First-principles data

Task: estimate the LDA result for trigonal ScGe2SbTe5 [P3m1] ((0001)-plane biaxial strain: -0.75%).
Answer: computed bandgap energy 0.4 eV

Q: What does LDA give for cubic Mg3CuO4 [Pm-3m] ((001)-plane biaxial strain: -0.5%)?
A: The computed bandgap energy is 0.0 eV.

Q: What does AM05 give for Ge3Si3N8 [P-6] (-2.25% biaxial strain in the (0001) plane, other dimensions held)?
A: The computed bandgap energy is 3.5 eV.

Q: What does PBE+D3(BJ) give for hexagonal MoSSe [P-6m2] (-0.5% [0001] uniaxial strain)?
A: The computed bandgap energy is 0.6 eV.
In the lab, MoSSe (P3m1) shows an optical gap of 1.78 eV (film, 1 layer, 0 K, photoluminescence of the neutral exciton).

Task: estimate the HSE06@PBE result for tetragonal KMgAs [P4/nmm] ((100)-plane biaxial strain: -3%).
Answer: computed bandgap energy 1.9 eV

Q: What does PBE give for a two-dimensional structure of ZrSe2?
A: The computed bandgap energy is 0.5 eV.

Task: estimate the optB88-vdW result for orthorhombic NbZrTa2Si8 [Amm2].
Answer: computed bandgap energy 0.0 eV

Task: estimate the r²SCAN result for tetragonal Cs2PdI6 [I4/mmm] ((001)-plane biaxial strain: -1%).
Answer: computed bandgap energy 0.3 eV

Q: What does HSE06@PBE give for trigonal GeSi5C6 [P3m1] (+1.5% [11-20] uniaxial strain)?
A: The computed bandgap energy is 2.4 eV.

Task: estimate the mBJ result for trigonal Ga2AlP2N [P3m1].
Answer: computed bandgap energy 0.7 eV

Q: What does HSE06 give for PbSnO2 [Cmc21]?
A: The computed bandgap energy is 2.2 eV.

Task: estimate the GFN1-xTB (tight binding) result for hexagonal WMoS4 [P-6m2] ((0001)-plane biaxial strain: +1%) (remark: doubtful: it relaxed to a cell whose proportions differ from the given one's by over 8%).
Answer: computed bandgap energy 0.7 eV
Measurements on unstrained WMoS4 (alloy, P63/mmc) find a band gap of 1.4 eV (photoluminescence at ambient conditions).

Q: What does LDA give for a two-dimensional structure of Hf2ZrTiN4Br4 (+2.25% in-plane biaxial strain)?
A: The computed bandgap energy is 1.2 eV.

Task: estimate the GW (G₀W₀@PBE) result for trigonal HfZrS4 [P-3m1] ((0001)-plane biaxial strain: +1.6%).
Answer: computed bandgap energy 1.6 eV

Q: What does HSE06@PBE give for Li2ZrSeO6 [R-3] (on the lattice of Li2ZrTeO6)?
A: The computed bandgap energy is 3.6 eV.

Q: What does LDA give for tetragonal Cs2FeCl4 [I4/mmm]?
A: The computed bandgap energy is 0.0 eV.

Q: What does HSE06 give for hexagonal BePbN2 [P-6m2]?
A: The computed bandgap energy is 0.0 eV.

Q: What does WC give for BaSrRu2O6 [P4/mmm]?
A: The computed bandgap energy is 0.0 eV.

Q: What does r²SCAN give for Pb2SnSeTe2 [Cm] (-2.25% biaxial strain in the (100) plane, other dimensions held)?
A: The computed bandgap energy is 0.4 eV.

Task: estimate the PBEsol result for Ni3Al4 [C2/m] (+2.25% shear strain between [001] and [010]).
Answer: computed bandgap energy 0.0 eV

Task: estimate the GW (G₀W₀@PBE) result for trigonal In2AlAs3 [P3m1] (uniaxial strain ∥ [1-100]: -3%, transverse dimensions constant).
Answer: computed bandgap energy 0.8 eV

Task: estimate the HSE06@PBE result for monoclinic Al3BN4 [Pm] (under an applied pressure of 4 GPa).
Answer: computed bandgap energy 5.7 eV

Q: What does PBEsol give for WMoS6 [Amm2]?
A: The computed bandgap energy is 0.0 eV.

Q: What does LDA give for ZrMoS4 [P-6m2] (+1.5% uniaxial strain along [11-20])?
A: The computed bandgap energy is 0.0 eV.